According to PET-MAD-S 1.6 (machine-learned potential), W2V3C5 (I-4m2, #119) (remark: without LO-TO splitting) has a highest optical phonon frequency at Γ of 639 cm⁻¹. According to DFT-PBE, ReMoWSe9 (P3m1, #156) (remark: doubtful) has a N(E) within ~0.4 eV of E_F of 0.706 states/eV per atom. At the PET-MAD-S 1.6+D3(BJ) (machine-learned potential) level, Ba2YNbO6 (Fm-3m) (+0.5% biaxial strain in the (111) plane) shows a lowest optical phonon frequency at Γ (imaginary shown as negative) of -88.66 cm⁻¹. At the PET-OMat-S (machine-learned potential) level, NiZnSn2 (P-3m1, #164) (remark: without LO-TO splitting) shows a highest optical phonon frequency at Γ of 222 cm⁻¹. At the DFT-PBEsol level, zinc-blende TiC (F-43m) shows an average volume per atom of 12.9 Å3/atom. In the lab, TiC (Fm-3m) shows a volume of 10.13 Å³/atom (diffraction). According to r²SCAN+D3(BJ), PbHgTe2 (R3m, #160) (+3.6% (0001) biaxial strain) has a lattice parameter a of 4.731 Å, a c lattice constant of 24.54 Å, a density of 6.946 g/cm3, a mean distance to the closest neighbouring atom of 2.933 Å, a minimum first-shell distance around Hg of 2.787 Å and a maximum distance from Hg to its first-shell neighbors of 3.098 Å. According to DFT (LDA), MgCdZn4O6 (P3m1, #156) (+1% uniaxial strain parallel to [1-100]) (remark: doubtful: the gap is so narrow that the bands may be inverted) has a CBM effective mass of 0.13 m₀. At the DFT-PBE level, ordered Sc0.5In0.5N (C2/m, #12) shows a CBM effective mass of 0.46 m₀. According to DFT-PBE, β-Si3N4 (+3% uniaxial strain parallel to [0001]) has a theoretical lowest direct band-gap energy E_dir of 4.022 eV. When unstrained Si3N4 (γ, spinel, Fd-3m) is measured, the band gap is 5.05 eV (direct). According to PBEsol+D3(BJ), BiSb (P4/mmm, #123) (P4/mmm symmetry prior to optimization) (remark: doubtful) has an average Fermi velocity of 12.90 10⁵ m/s. According to PBE0, ordered MgS0.2Se0.4Te0.4 (Imm2, #44) has a theoretical bandgap of 3.49 eV. At the DFT-PBEsol level, ordered Mg0.5Zn0.5Se0.5Te0.5 (Pmm2, #25) (+1.5% (001) biaxial strain, out-of-plane dimension fixed) shows a mean distance to the closest neighbouring atom of 2.571 Å, a minimum first-shell distance around Se of 2.525 Å and a maximum distance from Se to its first-shell neighbors of 2.604 Å. According to DFT-PBEsol, TiTa3Mo4 (Cmm2, #35) (+1% (010) biaxial strain) has an average volume per atom of 16.4 Å3/atom. According to DFT-r2SCAN, NiIn2O4 spinel has a heat of formation of -1.43 eV/atom. At the DFT-PBE level, α-Ge shows a Poisson's ratio (Hill) of 0.204, a Vickers hardness H_V from an empirical formula of 6.666 GPa, a v_L (polycrystal) of 4.861 km s⁻¹, a polycrystalline transverse sound velocity of 2.964 km s⁻¹ and an elastic-constant Debye temperature T_D of 337.9 K. In the lab, it shows a Poisson's ratio of 0.27 (diamond, 300 K), a Knoop hardness of 800 kgf/mm², or 7.85 GPa (diamond, 298 K), a longitudinal speed of sound of 5400 m/s (low frequency), a transverse speed of sound of 3.207 km/s (cubic, 0 K) and a Debye temperature of 375 K (0 K, from elastic constants). At the DFT-PBE level, an ultrathin sheet of CoCrS2Br2 (+1% in-plane biaxial strain) shows a mean distance to the closest neighbouring atom of 2.367 Å, a thickness t measured between outermost atomic centres of 5.518 Å, a minimum first-shell distance around S of 2.270 Å and a maximum distance from S to its first-shell neighbors of 2.394 Å. At the PBE+D4 level, ordered AlP0.5As0.5 (P3m1, #156) shows an average volume per atom of 21.6 Å3/atom. According to PET-OMat-S (machine-learned potential), LiPd4CuAl2 (R-3m, #166) has a lowest optical phonon frequency at Γ (imaginary shown as negative) of 95.18 cm⁻¹. According to PET-OMAD-S (machine-learned potential), Mo6GaAs (Pm-3, #200) has a bulk modulus K of 236 GPa. According to SevenNet-0 (machine-learned potential), Au2PdPbO4 (I-4m2, #119) (remark: without LO-TO splitting) has a highest optical phonon frequency at Γ of 449 cm⁻¹. According to DFT-PBE, Ni (Fm-3m) has an elastic-constant Debye temperature T_D of 487.8 K. Measurements on Ni (Fm-3m) find a Debye temperature of 450 K (low-temperature value). According to HSE06@PBE, ordered Mg0.5Zn0.5O (P3m1, #156) (+3% (0001) biaxial strain) has a theoretical bandgap of 3.00 eV. Measurements on Mg0.5Zn0.5O (alloy, P63mc) find a band gap of 4.5 eV (film). At the rSCAN level, Fe3Pt2Ni7 (Pmmm, #47) shows a N(E) within ~0.4 eV of E_F of 0.652 states/eV per atom, an electron spin polarization in an energy window around E_F of -54.45 % and a largest local magnetic moment (spin contribution) of 3.317 μ_B. According to DFT-PBEsol, Ag2CuSn (Pmm2, #25) (+1.6% (001) biaxial strain, out-of-plane dimension fixed) has a mean distance to the closest neighbouring atom of 2.837 Å, a minimum first-shell distance around Sn of 2.822 Å and a maximum distance from Sn to its first-shell neighbors of 2.997 Å. At the DFT (LDA) level, W5Co (Cmmm) (at 7.5 GPa) shows a net magnetic moment μ of 0.21 μB/atom. According to DFT-PBE, Li2SrTaNbO7 (I4mm, #107) has a theoretical bandgap of 1.57 eV. At the DFT-PBEsol level, VPt2 (Immm) (on the lattice of VNi2) shows a N(E) within ~0.2 eV of E_F of 0.499 states/eV per atom, an average Fermi velocity of 6.012 10⁵ m/s, a direction-averaged ω_p of 7.277 eV and a direction-averaged resistivity scaling figure of merit (ρ_0λ) of 6.744 10⁻¹⁶ Ω m². According to DFT (LDA), CoNiCu2 (P3m1, #156) (-2.4% (0001) biaxial strain) has a net magnetic moment μ of 0.43 μB/atom. At the DFT-PBE level, TaSi (I41md) shows an average volume per atom of 17.1 Å3/atom. At the DFT (LDA) level, Se (Pbam, #55) shows an average volume per atom of 21.4 Å3/atom. In experiments on Se (P21/c), the volume is 30.13 Å³/atom (diffraction). At the DFT-PBEsol level, rhombohedral BaTiO3 shows a lattice parameter a of 5.658 Å, a c lattice constant of 6.956 Å, a density of 6.025 g/cm3 and a mean distance to the closest neighbouring atom of 2.061 Å. When BaTiO3 (R3m) is measured, a = 5.656, c = 6.951 Å (rhombohedral, hexagonal axes). When BaTiO3 (perovskite, P4mm) is measured, the density is 6 g/cm³ (approximate). At the PET-MAD-S 1.6+D3(BJ) (machine-learned potential) level, Sr2Cl2BrI (R3m) (+2.4% biaxial strain in the (0001) plane) shows an average volume per atom of 34.0 Å3/atom.